Calculated properties

Heusler TiCu2In (space group Fm-3m) by SCAN → mean atomic volume 15 A^3/atom; vs experimental value: volume 15.05 Å³/atom (diffraction)
ordered PtSe1.2Te0.8 (space group P3m1) by rVV10 → mean atomic volume 23 A^3/atom
Nb2RuNi (space group P4/mmm) by MS-PBEl → mean atomic volume 15 A^3/atom
TiWAl (space group I4mm) by HSE06 hybrid DFT → mean atomic volume 16 A^3/atom
Ba2BiTaO6 (space group C2/m), +3% biaxial strain in the (100) plane by DFT (PBEsol) → mean atomic volume 16 A^3/atom
CaFeS2O8 (space group C2/m) by HSE06 hybrid DFT → mean atomic volume 13 A^3/atom
TiNi2 (space group Fd-3m), ε_[001] = +0.8%, uniaxial by DFT (PBEsol) → mean atomic volume 12 A^3/atom
CoAu2CuSn2 (space group Immm), ε_[100] = -1.5%, uniaxial by HSE06 hybrid DFT (remark: not the ground state; doubtful) → mean atomic volume 18 A^3/atom
Cu3BiSe4 (space group I-42m) by HSE06 hybrid DFT → mean atomic volume 24 A^3/atom
layered perovskite Rb2MgF4 by r2SCAN meta-GGA → mean atomic volume 16 A^3/atom
BaMgIn3 (space group I-4m2), -0.5% biaxial strain in the (001) plane by r2SCAN meta-GGA → mean atomic volume 29 A^3/atom
YNbN2 (space group P63/mmc) by DFT (PBEsol) → mean atomic volume 12 A^3/atom
Ti6Fe4ZnIn (space group I4/mmm) by N12 → mean atomic volume 14 A^3/atom
ordered ScP0.25Sb0.75 (space group Cmmm) by r2SCAN meta-GGA → mean atomic volume 24 A^3/atom
rubidium hydrogen sulfide (RbHS) (space group Cmcm), +2% isotropic strain within the (001) plane by r2SCAN meta-GGA → mean atomic volume 27 A^3/atom
Lu2Si2Se7 (space group C2/m) by MACE-MPA-0 (machine-learned potential) → mean atomic volume 28 A^3/atom
MoRu2Ni (space group P-6m2), at 6 GPa by SevenNet-l3i5 (machine-learned potential) → mean atomic volume 13 A^3/atom
MnFeCo2Ni6 (space group Pm) by HSE06 hybrid DFT (remark: doubtful: the cell isn't fully relaxed) → mean atomic volume 12 A^3/atom
W2Ta (space group Cmcm) by HSE06 hybrid DFT → mean atomic volume 16 A^3/atom
Sb2SnSe5 (space group P1) by rVV10 → mean atomic volume 33 A^3/atom
TiCuZnSn (space group Pmmm) by DFT (PBEsol) → mean atomic volume 16 A^3/atom
ordered Sr0.5Ca0.5O (space group P4/mmm) by r²SCAN+D4 → mean atomic volume 15 A^3/atom
Nb4ZnSnC2 (space group P-6m2) by SevenNet-0 (machine-learned potential) → mean atomic volume 16 A^3/atom
GaAl2P2As (space group I-4m2), +4.5% biaxial strain in the (001) plane by PET-OMAD-S (machine-learned potential) → mean atomic volume 22 A^3/atom